Simulation summary

We ran PET-OMat-S (machine-learned potential) on ZrRhCuSi₂ (space group I-4m2) and found that its average volume per atom is 15 Å^3/atom.
We ran CHGNet 0.3.0 (machine-learned potential) on zinc-blende aluminum arsenide (space group F-43m) (+3% axial strain in the [110] direction) and found that its average volume per atom is 24 Å^3/atom. Experiment gives unstrained AlAs (F-43m) a volume of 22.67 Å³/atom (diffraction).
When GdCuO₂ (space group P6₃/mmc) ((0001) biaxial strain, ε = -2%) is calculated with DFT (PBEsol), the average volume per atom is 15 Å^3/atom.
When Be4Se3O (space group Amm2) is calculated with r2SCAN+D3(BJ), the average volume per atom is 15 Å^3/atom.
We ran DFT (r2SCAN) on Zn₆S₅Te (space group P3m1) and found that its average volume per atom is 21 Å^3/atom.
When β-lead(IV) oxide ((100) biaxial strain, ε = -1.2%) is calculated with DFT (PBEsol), the average volume per atom is 14 Å^3/atom. In the lab, unstrained PbO2 (P42/mnm) shows a volume of 13.87 Å³/atom (diffraction).
When KSe₄S₄ (space group I-4) is calculated with DFT (r2SCAN), the average volume per atom is 32 Å^3/atom.
We ran PET-OMat-S (machine-learned potential) on TiPdAs (space group P-62m) and found that its average volume per atom is 16 Å^3/atom.
When CsRbNa₂S₂ (space group P4mm) is calculated with M06-SX, the average volume per atom is 29 Å^3/atom.
When beryllium selenide (space group P-3m1) is calculated with SCAN+rVV10, the average volume per atom is 18 Å^3/atom.
We ran DFT (PBEsol) on SrMgAl₄ (space group P6/mmm) (-2% axial strain in the [11-20] direction) (remark: doubtful: the k-mesh, or the interpolation on it, may be too coarse) and found that its average volume per atom is 22 Å^3/atom.
We ran HSE06+D3(BJ) on AuH₄WNS₄ (space group I-4) and found that its average volume per atom is 16 Å^3/atom.
When TiPt₆Pd (space group P4/mmm) (pressure: 10 GPa) is calculated with rMS-RPBEl, the average volume per atom is 14 Å^3/atom.
We ran DFT (r2SCAN) on titanium monotelluride (space group I4₁md) and found that its average volume per atom is 21 Å^3/atom. Measurements on TiTe (P63/mmc) find a volume of 20.34 Å³/atom (diffraction).
When V3TiRh2 (space group P4mm) is calculated with DFT (r2SCAN), the average volume per atom is 14 Å^3/atom.
We ran LAK on BaIrRhP₂ (space group I-4m2) and found that its average volume per atom is 21 Å^3/atom.
When SnGeSiO₆ (space group P312) ((0001) biaxial strain, ε = -3%) is calculated with DFT (PBEsol), the average volume per atom is 9 Å^3/atom.
We ran hybrid DFT (HSE06) on Mg₃RhGa₂ (space group Immm) (-2% axial strain in the [100] direction) (remark: doubtful: it relaxed to a cell whose proportions differ from the given one's by over 8%) and found that its average volume per atom is 18 Å^3/atom.
We ran SevenNet-0 (machine-learned potential) on sodium lanthanum titanate (space group C2/m) and found that its average volume per atom is 16 Å^3/atom.
When CdHgSeTe (space group R3m) (+3% biaxial strain in the (0001) plane) is calculated with DFT (r2SCAN), the average volume per atom is 33 Å^3/atom.
We ran SCAN+rVV10 on HfScCo (space group Ima2) and found that its average volume per atom is 18 Å^3/atom.
When L12 TaRh3 (space group Pm-3m) is calculated with DFT (PBEsol), the average volume per atom is 14 Å^3/atom. Experiment gives it a volume of 14.38 Å³/atom (diffraction).
When Gd₃YIr₆Ga₂ (space group R3m) is calculated with SevenNet-l3i5 (machine-learned potential), the average volume per atom is 18 Å^3/atom.
We ran MACE-MPA-0+D3(BJ) (machine-learned potential) on Li₄CuNBr₂ (space group Immm) and found that its average volume per atom is 16 Å^3/atom.